Simulation summary

crystal; space group; case; theory; remark; result; experiment
wurtzite indium(III) antimonide; -; under biaxial strain of -2% in the (0001) plane; PET-OMAD-S (machine-learned potential); -; "E_strained − E_unstrained 7.087 meV/atom; average in-plane stress (tensile positive) -1.699 GPa"; -
K2As2SnS6; P-3; -; HSE06@PBE; -; theoretical minimum direct band gap 2.408 eV; -
Pr2NiSi2; C2/m; -; DFT-PBE; 4f levels left out; theoretical E_g sampled on the k-grid (possibly larger than the full-zone gap, set to 0 when less than 0.1 eV) 0.00 eV; -
germanium-III; -; -; vdW-DF-cx; -; cell volume per atom 21.4 Å3/atom; volume = 20.45 Å³/atom (diffraction)
InGa₃SeS₃; No. 156; under biaxial strain of -0.8% in the (0001) plane; GW (G0W0 from PBE); -; theoretical band gap 2.16 eV; -
zinc-blende ZnTe; -; at 2 GPa; DFT-r2SCAN; -; cell volume per atom 27.2 Å3/atom; ZnTe (F-43m) at ambient pressure: volume = 28.22 Å³/atom (diffraction)
ordered Mg₀.₅Zn₀.₅O; No. 115; under biaxial strain of -0.8% in the (110) plane; WC; -; electron effective mass 0.25 m0; -
Na₄Mn₄PAs₃; No. 99; -; DFT-PBE; -; magnetization M 0.00 μB per atom; -
PbSrF₄; No. 166; -; HSE06@PBE; -; theoretical minimum direct band gap 6.279 eV; -
BN; Fmm2; +2.4% biaxial strain in the (010) plane, other dimensions held; DFT (LDA); without LO-TO splitting; ω_max(Γ) 1285 cm⁻¹; unstrained BN (hexagonal, AA' stacking, P63/mmc): highest zone-centre phonon = 1367 cm⁻¹ (infrared spectroscopy)
AlBSb₂; -; two-dimensional structure; DFT-PBEsol; -; theoretical minimum direct band gap 0.989 eV; -
AlB₅P₆; No. 38; -; GFN1-xTB (tight binding); -; frequency of the lowest Γ-point optical mode (negative values denote imaginary frequencies) -290.6 cm⁻¹; -
NbNiAl2; I-4m2; -; DFT-PBE; -; cell volume per atom 14.8 Å3/atom; -
CoNiAu₂Sn₄; No. 10; under biaxial strain of +1% in the (100) plane; DFT-r2SCAN; -; "a-axis length 5.259 Å; lattice parameter b 4.163 Å; length of lattice vector c 7.190 Å; mass density 10.41 g/cm^3; ⟨d_NN⟩ 2.624 Å; shortest Au nearest-neighbour distance 2.629 Å"; -
Sc₆RhTe₂; No. 189; -; DFT-PBE; doubtful: it includes the strain energy of another functional's geometry; E_f -0.79 eV atom⁻¹; -
WRe₇; No. 47; +1.5% uniaxial deformation along [100]; DFT-PBEsol; -; "density of states within about 0.2 eV of the Fermi energy 0.807 states/eV per atom; E_strained − E_unstrained 4.695 meV/atom; stress along the uniaxial loading direction (positive for tension) 6.739 GPa"; -
In₂GaAs₃; No. 44; -; DFT (LDA); -; "a-axis length 4.163 Å; lattice parameter b 12.50 Å; length of lattice vector c 5.902 Å; mass density 5.668 g/cm^3; ⟨d_NN⟩ 2.493 Å"; -
K₄HI₃; No. 123; -; PBE+D3; -; bulk modulus B 12 GPa; -
GeSi₂N₄; No. 11; in the unit cell of SnSi₂N₄; optB88-vdW; -; theoretical minimum direct band gap 2.369 eV; -
Zn₂Hg₂SeTe₃; No. 6; -; SevenNet-0 (machine-learned potential); -; E_f -0.35 eV atom⁻¹; -
Ti₃AlSi; No. 221; -; DFT-PBE; -; E_f 0.12 eV atom⁻¹; -
ordered W₀.₅Mo₀.₅Te₂; -; two-dimensional structure, biaxially strained in plane by -0.8%; DFT (LDA); -; CBM depth below vacuum 3.81 eV; -
Ca₃GaN₃; No. 123; -; RPBE; -; theoretical band gap 0.00 eV; -
GeSc2Sb2Te7; P3m1; -; rev-vdW-DF2; -; "mass density 5.942 g/cm^3; ⟨d_NN⟩ 2.938 Å; a-axis length 4.206 Å; length of lattice vector c 23.70 Å; average distance from the Sc site to its 6 nearest neighbors 2.946 Å"; -